DFT results

| formula | symmetry | case | method | result | measured |
|---|---|---|---|---|---|
| sodium metagermanate | Cmc21, orthorhombic | -1.5% biaxial strain in the (001) plane | PET-OMat-S (machine-learned potential) | atomic volume 14.2 Å^3/atom | unstrained Na2GeO3 (Cmc21): volume 13.83 Å³/atom (diffraction) |
| In2AlP2As | P3m1, trigonal | - | PET-OMAD-S (machine-learned potential) | heat of formation -0.28 eV per atom | - |
| ThPt2Si2 | P4/nmm | -3% biaxial strain in the (001) plane, other dimensions held | CHGNet 0.3.0 (machine-learned potential) | minimum optical phonon frequency ω_min at the Γ point (imaginary modes negative) 22.98 cm-1 | - |
| ordered AlP0.5Sb0.5 | R3m, rhombohedral | - | HSE | calculated energy band gap 1.10 eV | - |